GaIn₅Se₆, 2D form by HSE06@PBE (remark: doubtful) → conduction band minimum below the vacuum level 3.95 eV
(101̄0) hexagonal AgYSi surface in P6̄2m, hexagonal, t_film = 6.0 Å by PBEsol → surface energy 1.68 J/m^2
orthorhombic Ti₂SrBaO₆ in Amm2, orthorhombic, neutral oxygen self-interstitial, 30 atoms per supercell, pure elements as reference by AM05 (remark: doubtful: it includes the strain energy of another functional's geometry) → formation energy 1.34 eV
cubic Al₃S₄ in Fd3̄m, cubic by r²SCAN (remark: doubtful) → density of states N(E) averaged over approximately E_F ± 0.4 eV 0.215 states/eV per atom
rhombohedral GaNi₃Mg₂ in R3̄m, rhombohedral, neutral gallium vacancy, 24 atoms per supercell, pure elements as reference by PBEsol → formation energy 2.80 eV
(101̄0) trigonal Sn₄Cu₃Au surface in P3̄m1, trigonal, t_film = 10.8 Å by PBEsol → surface energy 0.89 J/m^2
(112̄0) rhombohedral SnHgN₂ surface in R3m, rhombohedral, t_film = 7.1 Å by MACE-MPA-0 (machine-learned potential) → surface energy 0.58 J/m^2
spinel Ga₂CdO₄ in Fd3̄m, cubic, neutral interstitial hydrogen, 28 atoms per supercell by r²SCAN → max. displacement of host atoms 0.427 Å
(111) Ni surface, t_film = 6.0 Å by PBEsol → surface energy 2.31 J/m^2; vs experiment: Ni (Fm-3m): mean surface energy 2.28 J/m² (crystal-vapor)
A15 AlMo₃, neutral aluminum vacancy, 32 atoms per supercell by PBE → density of states N(E) averaged over approximately E_F ± 0.4 eV 0.481 states/eV per atom
(111) fcc Sn surface, t_film = 13.9 Å by r²SCAN → work function Φ 3.96 eV; vs experiment: Sn (phase not stated): work function 4.42 eV (relatively uncertain value, contact potential difference)
GaAs by PBEsol → atomic volume 22.7 Å3/atom; vs experiment: volume 22.59 Å³/atom (diffraction)
trigonal Cd₅MgS₆ in P31m, trigonal by PBEsol+D3 → atomic volume 24.1 Å3/atom
hcp Sc in P63/mmc by LDA → density of states N(E) averaged over approximately E_F ± 0.4 eV 1.796 states/eV per atom
orthorhombic ReMo₂WSe₈ in Imm2, orthorhombic by r2SCAN+SOC (remark: doubtful: it includes the strain energy of another functional's geometry) → heat of formation -0.55 eV atom⁻¹
rhombohedral RuFeBi₂O₆ in R3, rhombohedral by PBE → density 8.671 g cm⁻³, mean nearest-neighbour (NN) spacing 2.089 Å, unit cell dimension a 5.661 Å, length of lattice vector c 13.89 Å, mean bond length at the Ru site for 6-fold coordination 2.049 Å, mean bond length at the Fe site for 6-fold coordination 2.087 Å